Computed values

rigid-ion Morse (force field) predicts that ordered Ge0.25Si0.75O2 (C2) has a volume of 14 Å³/atom.

DFT-PBEsol gives ScInGaN3 (P3m1) (under biaxial strain of -2.4% in the (10-10) plane) a volume of 11 Å³/atom.

DFT-PBEsol predicts that Cs2HgBiF6 (Fm-3m) has a volume of 22 Å³/atom.

DFT-PBE predicts that SiC7 (P-43m) has a volume of 7 Å³/atom.

vdW-DF-C09 predicts that MnBr2 (C2/m) (P = 1 GPa) has a volume of 24 Å³/atom.

PET-OMat-S (machine-learned potential) gives WMo2 (P-3m1) (under biaxial strain of +1.2% in the (0001) plane) a volume of 16 Å³/atom.

DFT (LDA) gives B27 TiSi (under uniaxial strain of -2.4% in the [100] direction) a volume of 14 Å³/atom.

MACE-MPA-0 (machine-learned potential) gives B2 IrAl (Pm-3m) (under uniaxial strain of -3% in the [111] direction) a volume of 13 Å³/atom.

PET-OMat-S (machine-learned potential) predicts that V2S5 (Cmmm) has a volume of 22 Å³/atom.

Experimentally, Cr2F5 (C2/c) has a volume of 12.87 Å³/atom (diffraction). DFT-PBE gives Cr2F5 (C2/c) (in the ferromagnetic phase) a volume of 13 Å³/atom.

DFT-r2SCAN gives ordered Ba0.5Sr0.5TiO3 (Cm) (under biaxial strain of +4.5% in the (001) plane) a volume of 13 Å³/atom.

DFT-PBEsol gives ordered Sn0.5Ge0.5O2 (P321) (P = 0.5 GPa) a volume of 20 Å³/atom.